Calculated properties

Within mBJ, zinc-blende ZnSe in F-43m (+3% biaxial strain in the (110) plane) is found to have a theoretical minimum direct energy gap of 2.482 eV. Experiment gives unstrained ZnSe (zincblende, F-43m) a band gap of 2.82 eV (0 K).
Zr₂Ni in No. 140 (+1.2% strain applied along the [100] axis) was studied in LDA, where its mean density of states in a window of roughly ±0.2 eV centred on EF equals 1.031 states/eV per atom.
Within PBEsol, NaTaN2 in R-3m (-1.6% biaxial strain in the (11-20) plane) is found to have a bulk elastic modulus of 161 GPa.
fluorite-type AuIn₂ (-3% biaxial (001) strain at constant perpendicular cell length) was studied in r2SCAN, where its e-ph resistivity at 300 K (I ∥ ab) equals 5.860 μΩ cm, its phonon-limited resistivity along the c axis at 300 K equals 5.594 μΩ cm, its λe-ph equals 0.333 and its electron mean free path λ (300 K) equals 20.18 nm. When unstrained AuIn2 (Fm-3m) is measured, the resistivity is 8 μΩ cm (295 K, quoted from Jan et al.).
Within PBE, AlPb₃ in No. 221 (remark: doubtful) is found to have a mean density of states in a window of roughly ±0.4 eV centred on EF of 0.579 states/eV per atom, a shear modulus (VRH average) of 8.03 GPa, an E_Hill of 22.59 GPa, a νH of 0.408, a vL (polycrystal) of 2.359 km s⁻¹ and a transverse sound velocity vt of the polycrystalline aggregate of 0.931 km s⁻¹.
cubic lithium sulfide (+3% biaxial (110) strain at constant perpendicular cell length) was studied in GW (G0W0@PBE), where its theoretical minimum direct energy gap equals 5.689 eV.
Within PBEsol, MoAl₅ in No. 182 is found to have a mean density of states in a window of roughly ±0.4 eV centred on EF of 0.200 states/eV per atom, a shear modulus (VRH average) of 100.0 GPa, an E_Hill of 237.7 GPa, an elastic stiffness c11 of 244.7 GPa, an elastic stiffness c12 of 64.97 GPa and an elastic stiffness c13 of 60.47 GPa.
Within vdW-DF2, NaNSiO in R3m is found to have an average volume per atom of 17 Å³/atom.